Computed values

1. MgAgAs in F-43m: DFT-HSE06 calculated energy gap 0.00 eV
2. β-cristobalite SiO2 in I-42d: non-SCC DFTB (tight binding) V/N 14.1 Å^3/atom; vs experiment: SiO2 (P3121): volume = 12.58 Å³/atom (diffraction)
3. B2 RuSi: DFT-PBEsol ΔEf -0.72 eV atom⁻¹; vs experiment: RuSi (phase not stated): formation enthalpy = -67 kJ/mol (298 K)
4. ceria (CeO2) in Fm-3m: DFT-PBEsol V/N 13.1 Å^3/atom; vs experiment: volume = 13.20 Å³/atom (diffraction)
5. Ni3Si in Pm-3m, at 3 GPa: DFT-r2SCAN (remark: doubtful) ρ(300 K) 35.5 μΩ·cm; vs experiment: Ni3Si (Pm-3m) at ambient pressure: resistivity = 90 μΩ cm (295 K, upper end of the range 80–90 quoted in a review's table)
6. hexagonal diamond Si, +3% (0001) biaxial strain, out-of-plane dimension fixed: DFT-r2SCAN elastic strain energy 26.78 meV atom⁻¹, ⟨σ∥⟩ (tension positive) 6.670 GPa
7. BaAu2 in P6/mmm: optB88-vdW density of states N(E) averaged over approximately EF ± 0.2 eV 0.321 states/eV per atom, ⟨vF⟩ 6.257 10⁵ m/s
8. NaAu2Sb in Fm-3m: DFT-PBEsol (remark: without LO-TO splitting) highest Γ-point phonon frequency 212 cm⁻¹